First-principles data

crystal & symmetry & method & volume per atom [Å^3/atom] & expt. \\
\hline
Rb2MoO4 & C2/m, no. 12 & MACE-MPA-0 (machine-learned potential) & 22 & volume 20.24 Å³/atom (diffraction) \\